Simulation summary

Calculations on RuCo2PdSi8 (P2/m) with DFT-PBEsol yield a volumetric mass density of 5.506 g/cm^3, a mean distance to the closest neighbouring atom of 2.305 Å, a lattice parameter a of 6.565 Å, a b lattice parameter of 3.793 Å, a lattice constant c of 7.008 Å and a β (conventional cell) of 108.1 °.

With DFT-PBE, we obtain for Li3SI (R3) a volumetric mass density of 2.810 g/cm^3, a mean distance to the closest neighbouring atom of 2.537 Å, a lattice parameter a of 6.688 Å, a lattice constant c of 8.228 Å and a mean distance between the lithium site and the 2 closest atoms of 2.373 Å.

With DFT-PBE, we obtain for GaAlN2 (I41/amd) a volumetric mass density of 5.687 g/cm^3, a mean distance to the closest neighbouring atom of 2.049 Å, a lattice parameter a of 4.171 Å, a lattice constant c of 8.374 Å and a mean distance between the gallium site and the 6 closest atoms of 2.108 Å.

Calculations on AuAsS (Pnma) with DFT-PBE yield a volumetric mass density of 7.095 g/cm^3, a mean distance to the closest neighbouring atom of 2.356 Å, a lattice parameter a of 11.95 Å, a b lattice parameter of 4.105 Å, a lattice constant c of 5.801 Å and a mean distance between the gold site and the 4 closest atoms of 2.533 Å.

Calculations on LaScAl2O6 (I-42m) with DFT-r2SCAN yield a volumetric mass density of 5.449 g/cm^3, a mean distance to the closest neighbouring atom of 1.975 Å, a lattice parameter a of 5.224 Å, a lattice constant c of 7.454 Å and a mean distance between the scandium site and the 4 closest atoms of 2.188 Å.

Calculations on CSi3 (P-3m1) with DFT-PBEsol yield a volumetric mass density of 2.748 g/cm^3, a mean distance to the closest neighbouring atom of 2.020 Å, a lattice parameter a of 3.374 Å, a lattice constant c of 11.80 Å and a mean distance between the carbon site and the 4 closest atoms of 1.992 Å.

Calculations on defect chalcopyrite HgAl2S4 with DFT-r2SCAN yield a volumetric mass density of 3.994 g/cm^3, a mean distance to the closest neighbouring atom of 2.302 Å, a lattice parameter a of 5.579 Å, a lattice constant c of 10.22 Å and a mean distance between the aluminum site and the 4 closest atoms of 2.258 Å. Experiment gives HgAl2S4 (I-4) a density of 4.11 g/cm³ (tetragonal, chalcopyrite type, X-ray density) and a = 5.488, c = 10.26 Å (defect chalcopyrite, 298 K).

With DFT-PBE, we obtain for LaLuS3 (P3m1) a volumetric mass density of 5.559 g/cm^3, a mean distance to the closest neighbouring atom of 2.753 Å, a lattice parameter a of 4.473 Å, a lattice constant c of 7.068 Å and a mean distance between the lutetium site and the 4 closest atoms of 2.641 Å.

With DFT-PBEsol, we obtain for Ti3Ni3Ge2Si (P-6) a volumetric mass density of 6.839 g/cm^3, a mean distance to the closest neighbouring atom of 2.411 Å, a lattice parameter a of 6.127 Å, a lattice constant c of 3.682 Å and a mean distance between the nickel site and the 8 closest atoms of 2.526 Å.

With r2SCAN+rVV10, we obtain for TlI (F-43m) a volumetric mass density of 4.628 g/cm^3, a mean distance to the closest neighbouring atom of 3.380 Å, a lattice parameter a of 7.805 Å and a minimum nearest-neighbour distance for Tl of 3.380 Å. As measured, TlI (Cmcm) has a density of 7.09 g/cm³ (288 to 298 K).

With DFT-PBE, we obtain for PbZnTe2 (R-3m) a volumetric mass density of 7.476 g/cm^3, a mean distance to the closest neighbouring atom of 3.012 Å, a lattice parameter a of 4.327 Å, a lattice constant c of 21.69 Å and a mean distance between the lead site and the 6 closest atoms of 3.250 Å.

Calculations on ScAlP2 (P3m1) with DFT-PBE yield a volumetric mass density of 2.362 g/cm^3, a mean distance to the closest neighbouring atom of 2.430 Å, a lattice parameter a of 4.032 Å, a lattice constant c of 6.685 Å and a mean distance between the scandium site and the 4 closest atoms of 2.540 Å.

With DFT-PBE, we obtain for TiNb5C5 (Cm) a volumetric mass density of 7.164 g/cm^3, a mean distance to the closest neighbouring atom of 2.133 Å, a lattice parameter a of 5.474 Å, a b lattice parameter of 9.419 Å, a lattice constant c of 5.466 Å and a β (conventional cell) of 109.7 °.

With DFT-PBE, we obtain for Ag2TaSbO6 (R-3) a volumetric mass density of 8.271 g/cm^3, a mean distance to the closest neighbouring atom of 2.089 Å, a lattice parameter a of 5.557 Å, a lattice constant c of 13.84 Å and a mean distance between the silver site and the 3 closest atoms of 2.408 Å.

With DFT-PBEsol, we obtain for NaAuS2 (I41/amd) a volumetric mass density of 6.161 g/cm^3, a mean distance to the closest neighbouring atom of 2.438 Å, a lattice parameter a of 5.348 Å, a lattice constant c of 10.71 Å and a mean distance between the gold site and the 6 closest atoms of 2.580 Å.

With DFT-PBEsol, we obtain for GdAg2Si2 (I4/mmm) a volumetric mass density of 7.905 g/cm^3, a mean distance to the closest neighbouring atom of 2.564 Å, a lattice parameter a of 4.123 Å, a lattice constant c of 10.61 Å and a mean distance between the gadolinium site and the 16 closest atoms of 3.245 Å. As measured, it has a = 4.151, c = 10.709 Å (diffraction).

With DFT-PBEsol, we obtain for RuGe (Pm-3m) (+2.4% axial strain in the [001] direction) a volumetric mass density of 10.56 g/cm^3, a mean distance to the closest neighbouring atom of 2.609 Å, a min. Ge–1NN distance of 2.609 Å, a longest Ge–neighbour distance in the first coordination sphere of 2.609 Å and an average strain perpendicular to the loading direction of -0.548 %.

Calculations on α-quartz SiO2 with DFT-PBEsol yield a volumetric mass density of 2.578 g/cm^3, a mean distance to the closest neighbouring atom of 1.621 Å, a lattice parameter a of 4.958 Å, a lattice constant c of 5.452 Å and a mean distance between the silicon site and the 4 closest atoms of 1.623 Å. Measurements on SiO2 (P3121) find a density of 2.65 g/cm³ (α-quartz (low quartz)) and a = 4.903, c = 5.393 Å (quartz).

Calculations on ordered Sn0.5Ge0.5InO3 (R3) with DFT-PBEsol yield a volumetric mass density of 6.698 g/cm^3, a mean distance to the closest neighbouring atom of 2.004 Å, a lattice parameter a of 5.435 Å, a lattice constant c of 15.03 Å and a mean distance between the tin site and the 3 closest atoms of 2.228 Å.

With DFT-PBEsol, we obtain for PtAl3 (C2/m) a volumetric mass density of 7.535 g/cm^3, a mean distance to the closest neighbouring atom of 2.575 Å, a lattice parameter a of 8.661 Å, a b lattice parameter of 3.093 Å, a lattice constant c of 4.589 Å and a β (conventional cell) of 98.29 °.

Calculations on Sc4YN5 (R-3m) with DFT-PBE yield a volumetric mass density of 4.643 g/cm^3, a mean distance to the closest neighbouring atom of 2.287 Å, a lattice parameter a of 3.249 Å, a lattice constant c of 39.77 Å and a mean distance between the yttrium site and the 6 closest atoms of 2.376 Å.

Calculations on Ba2TiPbO6 (P4/mmm) with DFT-PBE yield a volumetric mass density of 7.024 g/cm^3, a mean distance to the closest neighbouring atom of 2.207 Å, a lattice parameter a of 4.206 Å, a lattice constant c of 8.363 Å and a mean distance between the lead site and the 6 closest atoms of 2.153 Å.

With DFT-PBE, we obtain for WMo2 (Fmmm) a volumetric mass density of 13.05 g/cm^3, a mean distance to the closest neighbouring atom of 2.743 Å, a lattice parameter a of 3.170 Å, a b lattice parameter of 4.482 Å, a lattice constant c of 13.46 Å and a mean distance between the tungsten site and the 8 closest atoms of 2.747 Å.

Calculations on ordered In0.5Sc0.5N (I-42d) with DFT-PBE yield a volumetric mass density of 5.080 g/cm^3, a mean distance to the closest neighbouring atom of 2.132 Å, a lattice parameter a of 4.957 Å, a lattice constant c of 9.991 Å and a mean distance between the scandium site and the 4 closest atoms of 2.111 Å.

Calculations on orthorhombic ZnSnN2 (Pna21) with DFT-PBE yield a volumetric mass density of 6.360 g/cm^3, a mean distance to the closest neighbouring atom of 2.069 Å, a lattice parameter a of 5.897 Å, a b lattice parameter of 6.796 Å, a lattice constant c of 5.528 Å and a mean distance between the tin site and the 4 closest atoms of 2.086 Å. Experiment gives ZnSnN2 (Pna21) a = 5.954 Å (film, synchrotron XRD, on the paper's own axes).

Calculations on Mg4SSe3 (Cc) with DFT-PBEsol yield a volumetric mass density of 3.019 g/cm^3, a mean distance to the closest neighbouring atom of 2.509 Å, a lattice parameter a of 8.337 Å, a b lattice parameter of 14.46 Å, a lattice constant c of 7.878 Å and a β (conventional cell) of 121.9 °.

With DFT-PBEsol, we obtain for wurtzite-derived ZnSiN2 a volumetric mass density of 4.905 g/cm^3, a mean distance to the closest neighbouring atom of 1.815 Å, a lattice parameter a of 5.240 Å, a b lattice parameter of 6.241 Å, a lattice constant c of 5.029 Å and a mean distance between the zinc site and the 4 closest atoms of 2.037 Å. In experiments on it, a = 5.246, b = 6.28, c = 5.022 Å (powder XRD, on the paper's own axes).

Calculations on PbSi6C4Ge3 (R3m) with DFT-PBE yield a volumetric mass density of 5.023 g/cm^3, a mean distance to the closest neighbouring atom of 2.100 Å, a lattice parameter a of 3.207 Å, a lattice constant c of 71.44 Å and a mean distance between the lead site and the 10 closest atoms of 3.244 Å.

Calculations on SbBiSe2Te (R3m) with PBE+D3(BJ) yield a volumetric mass density of 7.094 g/cm^3, a mean distance to the closest neighbouring atom of 2.939 Å, a lattice parameter a of 4.163 Å, a lattice constant c of 28.84 Å and a mean distance between the bismuth site and the 6 closest atoms of 3.054 Å. When it is measured, a = 4.16, c = 29.41 Å (powder XRD of crushed crystals).

Calculations on gamma-Si3N4 (Fd-3m) with DFT (LDA) yield a volumetric mass density of 4.061 g/cm^3, a mean distance to the closest neighbouring atom of 1.799 Å, a lattice parameter a of 7.713 Å and a first-shell ⟨d⟩ at the Si site of 1.847 Å. When Si3N4 (Fd-3m) is measured, the density is 4.012 g/cm³ (γ (cubic spinel), polycrystal) and a = 7.8 Å (γ, powder, X-ray diffraction).

With DFT-PBEsol, we obtain for Co4OsN4 (P-43m) a volumetric mass density of 9.021 g/cm^3, a mean distance to the closest neighbouring atom of 1.916 Å, a lattice parameter a of 4.460 Å and a first-shell ⟨d⟩ at the Co site of 2.003 Å.

With DFT-PBEsol, we obtain for CsKZnSe2 (P-4m2) a volumetric mass density of 4.218 g/cm^3, a mean distance to the closest neighbouring atom of 2.905 Å, a lattice parameter a of 4.761 Å, a lattice constant c of 6.867 Å and a mean distance between the zinc site and the 4 closest atoms of 2.649 Å.